compound; symmetry; functional; formation energy [eV per atom]; measured
Sr2OI2; Ibam, #72; DFT-r2SCAN; -2.4; -
LaIrGe3; I4mm; r2SCAN+rVV10; -0.8; -
Li3AgCl4; Cm, #8; DFT-r2SCAN; -1.7; -
Cs2NaSbCl6 double perovskite; Fm-3m; r2SCAN+rVV10; -1.9; -
ScBeCH; P3m1, #156; DFT-r2SCAN; -0.5; -
BaCo2Ge2; I4/mmm, #139; DFT-PBE; -0.4; -
YAg2; I4/mmm, #139; DFT-r2SCAN; -0.3; formation enthalpy = -79.8 kJ/mol (high-temperature direct synthesis calorimetry)
Sr3H2(BH4)2F2; P21/c, #14; DFT-r2SCAN; -1.1; -
ilmenite-type ZnGeO3; R-3, #148; DFT-HSE06; -1.6; -
L21 MgNi2Sb; -; DFT-r2SCAN; -0.2; -
YGaGeO5; C2/c, #15; DFT-r2SCAN; -2.6; -
LaLuCu4; P6/mmm, #191; DFT-r2SCAN; -0.2; -